Calculated properties

| compound | space group | theory | volume [Å³/atom] | experiment |
|---|---|---|---|---|
| Sn2GeSiO8 | P-1 | rigid-ion Morse (force field) | 10 | - |
| SnZr3O4F6 | Fm-3m | DFT (PBEsol) | 11 | - |
| ordered Hg0.5Cd0.5Te | P-4m2 | DFT (r2SCAN) | 35 | - |
| NiZnAl4 | I422 | MACE-MPA-0 (machine-learned potential) | 15 | - |
| ordered Zn0.2Hg0.8S | F222 | DFT (PBE) | 26 | - |
| In2Ga2PAs2Sb | Pmm2 | MACE-MPA-0 (machine-learned potential) | 27 | - |
| purple plague (AuAl2) | Fm-3m | DFT (PBEsol) | 18 | volume 18.00 Å³/atom (diffraction) |
| ThSiO4 | I41/amd | DFT (PBEsol) | 13 | volume 13.43 Å³/atom (diffraction) |